Calculated properties

Q: What does MACE-MPA-0 (machine-learned potential) give for monoclinic Ni3IrSi4 (No. 6)?
A: The average volume per atom is 12.8 A^3/atom.

Q: What does RPBE give for AuCuSn2 (P-3m1)?
A: The average volume per atom is 22.3 A^3/atom.

Q: What does BLYP give for YSc2N3 (I4/mmm) (+0.8% biaxial strain in the (001) plane)?
A: The strain energy E_s is 1.613 meV/atom and the average in-plane stress (σ_xx + σ_yy)/2 (tensile > 0) is 2.661 GPa.

Q: What does PBE+U give for an isolated sheet of NiClI?
A: The largest on-site spin moment is 1.724 μ_B.

Task: estimate the GGA-PBEsol result for tetragonal ordered Ba0.5Sr0.5MnO3 (No. 123) (on the lattice of BaSrTa2O6).
Answer: density of states at the Fermi energy 0.720 states/eV per atom and largest on-site spin moment 2.928 μ_B

Task: estimate the optB88-vdW result for monoclinic Ga6P5As (No. 8).
Answer: average volume per atom 21.8 A^3/atom

Task: estimate the CHGNet 0.3.0 (machine-learned potential) result for rhombohedral scandium(III) oxide (Sc2O3) (No. 167) (-1% uniaxial strain along [0001]).
Answer: average volume per atom 11.9 A^3/atom
In experiments on unstrained Sc2O3 (Ia-3), the volume is 11.89 Å³/atom (296 K, diffraction).

Task: estimate the revPBE result for ilmenite-type magnesium metastannate (No. 148).
Answer: reciprocal of the direction-averaged inverse hole effective mass 2.056 m_e

Q: What does GGA-PBE give for tetragonal ordered Rb0.5Li0.5SnCl3 (No. 123) (at 3 GPa)?
A: The electron band mass is 0.12 m_e.

Task: estimate the HSE06@PBE result for trigonal lithium strontium orthosilicate (Li2SrSiO4) (No. 152) (at 15 GPa).
Answer: theoretical electronic band gap 6.96 eV

Task: estimate the GFN1-xTB (tight binding) result for GaAl3As3Sb (Ima2).
Answer: average volume per atom 23.2 A^3/atom

Task: estimate the GGA-PBEsol result for tetragonal Al2CuPtNi2 (No. 115).
Answer: formation enthalpy -0.18 eV/atom

Task: estimate the GGA-PBEsol result for SrCaHfMnO6 (Pmmm).
Answer: largest on-site spin moment 2.643 μ_B

Q: What does LDA give for Cu2ScAlO4 (P-6m2)?
A: The electron band mass is 0.64 m_e.

Task: estimate the RPBE result for orthorhombic TaTiSiGe (No. 25) (+1.6% biaxial strain in the (010) plane).
Answer: average DOS within approximately ±0.2 eV of the Fermi level 0.498 states/eV per atom

Q: What does GGA-PBEsol give for full-Heusler SnMnRu2 (remark: not the ground state)?
A: The average volume per atom is 14.5 A^3/atom.

Q: What does AM05 give for monoclinic MnCaSSe (No. 8) (-0.8% uniaxial strain along [100])?
A: The total magnetic moment per atom is 0.00 Bohr magnetons per atom.

Task: estimate the r²SCAN result for L12 Ru3Nb.
Answer: bulk modulus B 285 GPa

Q: What does SCAN give for tetragonal Pd2LaGe2 (No. 139)?
A: The average DOS within approximately ±0.2 eV of the Fermi level is 0.523 states/eV per atom.

Task: estimate the r²SCAN result for trigonal AlInScN3 (No. 156) (+0.75% uniaxial strain along [11-20]).
Answer: average volume per atom 10.8 A^3/atom

Q: What does LDA give for Fe2Co3Ag3 (P4mm)?
A: The average volume per atom is 12.6 A^3/atom.

Q: What does LDA give for an isolated sheet of In2Zn2S5 (+3% biaxial strain in its plane) (remark: doubtful)?
A: The electron work function is 4.33 eV.

Task: estimate the GGA-PBEsol result for HfZr2N3 (P21/m) (remark: doubtful: it includes the strain energy of another functional's geometry).
Answer: formation enthalpy -1.97 eV/atom

Q: What does PET-MAD-S 1.6+D3(BJ) (machine-learned potential) give for tetragonal PbHfBa2O6 (No. 123) (+3% biaxial strain in the (001) plane)?
A: The average volume per atom is 15.7 A^3/atom.

Task: estimate the GGA-PBEsol result for trigonal lanthanum yttriate (LaYO3) (No. 156).
Answer: formation enthalpy -3.56 eV/atom

Q: What does r²SCAN give for thortveitite-type magnesium diarsenate (No. 12) (remark: without LO-TO splitting)?
A: The ω_max(Γ) is 1008 cm⁻¹.
Experiment gives it a highest zone-centre phonon of 1006 cm⁻¹ (powder, highest infrared absorption maximum).

Q: What does HSEsol give for trigonal Zn5MgO6 (No. 156)?
A: The theoretical electronic band gap is 2.67 eV.

Q: What does GGA-PBE give for orthorhombic Fe4LuGe2 (No. 58)?
A: The formation enthalpy is -0.31 eV/atom.

Q: What does GGA-PBE give for triclinic Cu3NiIr2Co2 (No. 1) (+1.6% biaxial strain in the (001) plane)?
A: The theoretical electronic band gap is 0.00 eV.

Q: What does PET-OMat-S (machine-learned potential) give for rhombohedral CsO3Cl (No. 160) (+1.5% biaxial strain in the (11-20) plane)?
A: The average volume per atom is 21.9 A^3/atom.
When unstrained CsO3Cl (R3m) is measured, the volume is 19.67 Å³/atom (298 K, diffraction).

Task: estimate the PET-OMAD-S (machine-learned potential) result for tetragonal InAuCs2Cl6 (No. 123) (remark: without LO-TO splitting).
Answer: ω_max(Γ) 286 cm⁻¹

Q: What does GGA-PBE give for rhombohedral InScCdO4 (No. 160)?
A: The a-axis length is 3.488 Å, the unit cell dimension c is 28.19 Å, the ρ is 5.636 g/cm3, the nearest-neighbor distance averaged over all atoms is 2.132 Å, the shortest Cd nearest-neighbour distance is 2.196 Å and the longest Cd–X distance (X = first-shell neighbor) is 2.203 Å.